DFT results

rigid-ion Morse (force field) run on Sr₂TiSnO₆ [No. 87], -4.5% biaxial strain in (100), no Poisson relaxation (remark: doubtful) finished: strain energy per atom = 71.59 meV per atom, mean biaxial stress (tension positive) = -22.44 GPa
r²SCAN run on AgIn [No. 156], +0.8% uniaxial strain parallel to [0001] (remark: doubtful) finished: density of states within about 0.2 eV of the Fermi energy = 0.303 states/eV per atom
HSE06@PBE run on PbB₂GeO₆ [No. 148], -1.5% biaxial strain in (0001), no Poisson relaxation finished: theoretical bandgap energy = 5.1 eV
GGA-PBE run on KYAlTaO6 [P4mm] finished: ΔE_f = -2.9 eV per atom
GGA-PBE run on Ni2GeSi [P21] finished: density of states within about 0.2 eV of the Fermi energy = 0.391 states/eV per atom
r²SCAN run on Ag2I3 [R-3c], at 1.5 GPa finished: theoretical bandgap energy = 0.0 eV
PBE0@PBE run on PbO, sheet finished: electron affinity χ = 1.5 eV
vdW-DF run on NaHTa₂O₆ [No. 146] (remark: doubtful: it includes the strain energy of another functional's geometry) finished: ΔE_f = -2.4 eV per atom
PET-OMat-S (machine-learned potential) run on Sc2YN3 [I4/mmm], +0.8% biaxial strain in the (001) plane finished: strain energy per atom = 1.860 meV per atom, mean biaxial stress (tension positive) = 2.881 GPa
GGA-PBE run on Al₃AsSb₂ [No. 44], -2% biaxial strain parallel to (001) (remark: without LO-TO splitting) finished: top zone-centre optical mode = 341 cm⁻¹
rev-vdW-DF2 run on Zn3SSeTe [P3m1] finished: theoretical bandgap energy = 0.2 eV
GGA-PBEsol run on CdTiAs₂ [No. 160] finished: ΔE_f = -0.1 eV per atom
SevenNet-0 (machine-learned potential) run on Ni₃Cu₃Sn₂ [No. 25] finished: bulk modulus K = 141 GPa
r²SCAN run on TiRuP [No. 189], same cell size and shape as ScRuP finished: density of states within about 0.2 eV of the Fermi energy = 0.869 states/eV per atom
r²SCAN+D3(BJ) run on ordered Rb₀.₅Na₁.₅O [No. 191] (remark: doubtful: the gap is so narrow that the bands may be inverted) finished: m_h* (harmonic average over directions) = 0.887 m_0
LDA run on TaNbSe₃ [No. 11], pressure: 2 GPa finished: density of states within about 0.2 eV of the Fermi energy = 0.434 states/eV per atom
GW (G0W0@PBE) run on zinc-blende silicon carbide, +1% biaxial strain parallel to (001) finished: theoretical smallest direct gap = 5.567 eV; vs expt.: unstrained SiC (cubic, F-43m): smallest direct gap = 6.0 eV (300 K)
PBE+D3(BJ) run on VCl₃ (vanadium(III) chloride) [No. 148] finished: theoretical bandgap energy = 0.0 eV; vs expt.: VCl3 (R-3): band gap = 2.08 eV (film, 1 layer, 4.3 K, scanning tunnelling spectroscopy)
PET-MAD-S 1.6 (machine-learned potential) run on CaHgBi [No. 216], same cell size and shape as CaAuBi finished: lowest zone-center optical phonon frequency (negative if imaginary) = 101.4 cm⁻¹
PET-OMat-S (machine-learned potential) run on CoPt₂Si₆ [No. 71] finished: bulk modulus K = 155 GPa
GGA-PBE run on TaSi₂CGe₂ [No. 44] finished: theoretical bandgap energy = 0.0 eV
GGA-PBEsol run on ordered In₀.₅Al₀.₅Sb [No. 31] finished: largest In–ligand distance in the first coordination shell = 2.821 Å
LDA run on ordered Hg₀.₅Zn₀.₅Te [No. 160] finished: bulk modulus K = 49 GPa
LDA run on HgBa₂CuO₄ [No. 123], -1.5% biaxial strain parallel to (001) finished: lowest zone-center optical phonon frequency (negative if imaginary) = 64.07 cm⁻¹
r²SCAN+SOC run on BaSrHfSnO6 [Pmmm] finished: theoretical bandgap energy = 4.3 eV
BLYP run on Hf2AlTiC4 [Pmmm], +0.5% uniaxial strain along [100] finished: theoretical bandgap energy = 0.0 eV
PET-OMAD-S (machine-learned potential) run on ordered Mg₀.₅Cd₀.₅S₀.₅Se₀.₅ [No. 25], -3% biaxial strain parallel to (001) finished: cell volume per atom = 25 Å³/atom
GW (G0W0@PBE) run on wurtzite GaN [P63mc], -3% biaxial strain in the (11-20) plane finished: theoretical bandgap energy = 3.0 eV; vs expt.: unstrained GaN (wurtzite, P63mc): band gap = 3.45 eV (298 K)
LDA run on ordered KSn₀.₅Ge₀.₅Cl₃ [No. 6], -0.75% biaxial strain parallel to (100) finished: theoretical bandgap energy = 3.0 eV
rigid-ion Morse (force field) run on SnSiO4 [P21/c], -1.2% biaxial strain in the (001) plane finished: cell volume per atom = 10 Å³/atom
r²SCAN+D3(BJ) run on InTe [Fm-3m] (remark: doubtful: it includes the strain energy of another functional's geometry) finished: ΔE_f = -0.4 eV per atom; vs expt.: InTe (I4/mcm): formation enthalpy = -17.2 kcal/mol (298 K)
LAK run on ordered Ga₀.₅In₀.₅P₀.₅Sb₀.₅ [No. 160], +0.8% uniaxial strain parallel to [0001] finished: strain energy per atom = 0.607 meV per atom, uniaxial tensile stress (negative in compression) = 0.831 GPa